| Formula | Space group | System | Functional | Remark | Result | experiment |
|---|---|---|---|---|---|---|
| Fe2Co3Pt | Cmmm | - | EAM (force field) | without LO-TO splitting | highest optical phonon frequency at Γ 319 cm-1 | - |
| TiMoS4 | P-6m2 | - | GFN1-xTB (tight binding) | doubtful: it relaxed to a cell whose proportions differ from the given one's by over 8% | bulk elastic modulus 55 GPa | - |
| MgZnO2 | Pmn2_1 | biaxially strained by -1% in the (001) plane | PBE+D3(BJ) | - | atomic volume 12.6 A^3/atom | - |
| HfW2VO8 | P2/m | at the lattice parameters of HfW2NbO8 | AM05 | - | mean density of states in a window of roughly ±0.4 eV centred on EF 0.508 states/eV per atom | - |
| Ag2PbSnS4 | C2/m | -0.8% uniaxial strain along [100] | PBE+D3 | - | mean density of states in a window of roughly ±0.2 eV centred on EF 0.216 states/eV per atom | - |
| HfTiSi4 | Amm2 | ε_[001] = -1%, uniaxial | PBEsol | - | atomic volume 14.8 A^3/atom | - |
| Mg5ZnO6 | C2/m | biaxially strained by +0.75% in the (010) plane | PBE | - | atomic volume 9.8 A^3/atom | - |
| nickel | Fm-3m | AFM, alternating (001) planes | PBEsol | - | atomic volume 10.4 A^3/atom | Ni (Fm-3m): volume = 10.94 Å³/atom (293 K, diffraction) |